Ba2OsBiO6 (space group R-3), at 6 GPa
functional: HISS
remark: not the ground state
maximum atom-resolved spin moment: 1.743 Bohr magnetons

AlGaIn3N5 (space group R3m), (10-10) biaxial strain, ε = +1.5%
functional: r2SCAN
minimum optical phonon frequency ω_min at the Γ point (imaginary modes negative): 58.45 1/cm

InTeS (space group Cmcm), P = 3 GPa
functional: PBEsol
remark: doubtful: the k-mesh, or the interpolation on it, may be too coarse; without LO-TO splitting
ω_max(Γ): 256 1/cm

Cu4Zn2Si2Se5S3 (space group P1), +4.5% shear strain between [001] and [100]
functional: evGW0@PBEsol
calculated electronic band gap: 1.78 eV

thallium(I) phosphate (space group P63)
functional: r2SCAN
total (electronic + ionic) dielectric constant: 13.0

LuHOSe (space group P21/m)
functional: r2SCAN
cell volume per atom: 15.8 Å3/atom

rutile tin dioxide (space group P42/mnm), (110) biaxial strain, ε = +1.2%
functional: PET-OMAD-S (machine-learned potential)
cell volume per atom: 12.4 Å3/atom
expt.: unstrained SnO2 (P42/mnm): volume 11.92 Å³/atom (diffraction)

HgCd3Se2Te2 (space group P3m1)
functional: Stillinger-Weber (force field)
elastic stiffness coefficient c44: 20.21 GPa
Poisson's ratio from the Hill-averaged bulk and shear moduli: 0.296
longitudinal sound velocity vl (polycrystalline): 3.455 km/s
transverse acoustic velocity vT in polycrystalline form: 1.858 km/s
θD from the mean sound velocity: 197.3 K

SnAuAg (space group R-3m)
functional: BEEF-vdW
density of electronic states g(E) within roughly 0.2 eV on either side of the Fermi level: 0.317 states/eV per atom

SnZnTi2 (space group P4/mmm)
functional: RPA@r2SCAN
ΔHf: -0.33 eV atom⁻¹

MgCdZnSe3 (space group Cm)
functional: HSE06
calculated electronic band gap: 2.34 eV

CN (space group Pnnm), (010) biaxial strain, ε = -0.5%
functional: r2SCAN
remark: without LO-TO splitting
ω_max(Γ): 1358 1/cm
expt.: unstrained CN (Pbca): highest zone-centre phonon 2340 cm⁻¹ (20 K, Raman spectroscopy)

brookite (titanium dioxide)
functional: GFN1-xTB (tight binding)
cell volume per atom: 9.6 Å3/atom
expt.: volume 10.72 Å³/atom (diffraction)

platinum(II) sulfide (space group P42/mmc), P = 3 GPa
functional: HSE06
calculated min. direct gap: 1.829 eV
expt.: PtS (P42/mmc) at ambient pressure: band gap 0.64 eV (thermal gap)

chromium tetraboride (space group Immm), (001) in-plane biaxial strain of +1.6%, no out-of-plane cell relaxation
functional: r2SCAN
remark: without LO-TO splitting
ω_max(Γ): 938 1/cm

Mo5Nb2W (space group I4/mmm)
functional: r2SCAN+SOC
cell volume per atom: 16.2 Å3/atom